When PdAg3Cu2Sn2 (space group Pm) is calculated with PET-OMat-S (machine-learned potential), the volume is 17.3 A^3/atom. When TaSi2C3 (space group P3m1) is calculated with PBE, the volume is 11.8 A^3/atom. We ran rigid-ion Morse (force field) on Zr3TiO8 (space group Amm2) (remark: doubtful) and found that its volume is 10.8 A^3/atom. When Hf2Ti5IrSi8 (space group Pm) (+3.6% isotropic strain within the (010) plane) is calculated with PET-OMat-S (machine-learned potential), the volume is 15.9 A^3/atom. When Co2GeSi (space group P21) (+3% biaxial strain in the (001) plane) is calculated with PBEsol, the volume is 11.6 A^3/atom. When Cu2S (space group Cmcm) is calculated with PBE, the volume is 16.9 A^3/atom. In experiments on Cu2S (P43212), the volume is 15.02 Å³/atom (diffraction). We ran LDA on ZrTiO4 (space group Cmmm) (+2.4% isotropic strain within the (001) plane) and found that its volume is 11.7 A^3/atom. When PbCaZrHfO6 (space group F-43m) is calculated with PBE, the volume is 14.2 A^3/atom. We ran PBEsol on Rb2PdAgF6 (space group I4/mmm) (-3% uniaxial deformation along [001]) and found that its volume is 15.9 A^3/atom. We ran SevenNet-l3i5 (machine-learned potential) on Ag4In (space group P-6m2) (+1.2% biaxial strain in the (0001) plane) and found that its volume is 19.5 A^3/atom. When In4AlN5 (space group I4/mmm) is calculated with SevenNet-0 (machine-learned potential), the volume is 12.3 A^3/atom. We ran r2SCAN on Ge5Si2C3 (space group Cm) and found that its volume is 14.1 A^3/atom. We ran PBE on Al4C2Ge (space group R3m) and found that its volume is 14.6 A^3/atom. We ran r2SCAN on Sn3GeO8 (space group I-42m) (at 5 GPa) and found that its volume is 10.6 A^3/atom. When SnSb2O4 (space group R-3m) is calculated with PBE+D3(BJ), the volume is 15.9 A^3/atom. We ran PBE on Pd2Si (space group P63/mmc) and found that its volume is 14.4 A^3/atom. Experimentally, Pd2Si (P-62m) has a volume of 13.94 Å³/atom (diffraction). We ran r2SCAN on Ag5CuSn2 (space group Pm) and found that its volume is 18.1 A^3/atom. We ran GFN1-xTB (tight binding) on WTi3Se5TeS2 (space group P3m1) (remark: doubtful: it relaxed to a cell whose proportions differ from the given one's by over 8%) and found that its volume is 18.4 A^3/atom. We ran RPBE on Cu2TaNbO6 (space group R3) and found that its volume is 11.6 A^3/atom. When IrCo2Al (space group P4/mmm) is calculated with SevenNet-0 (machine-learned potential) (remark: doubtful: it relaxed to a cell whose proportions differ from the given one's by over 8%), the volume is 12.3 A^3/atom. We ran PET-OMat-S (machine-learned potential) on Ag2CO3 (space group C2/m) (at 7.5 GPa) and found that its volume is 11.9 A^3/atom. Experimentally, Ag2CO3 (P21/m) at ambient pressure has a volume of 12.57 Å³/atom (diffraction). When cubic ZrO2 (space group Fm-3m) is calculated with r2SCAN+SOC, the volume is 11.0 A^3/atom. In the lab, it shows a volume of 11.34 Å³/atom (diffraction). When MgGeO3 (space group P4mm) is calculated with MACE-MPA-0+D3(BJ) (machine-learned potential), the volume is 11.2 A^3/atom. In experiments on MgGeO3 (C2/c), the volume is 10.88 Å³/atom (293 K, diffraction). We ran PBE on Sn2Si (space group Imma) (+0.5% uniaxial deformation along [010]) and found that its volume is 30.6 A^3/atom.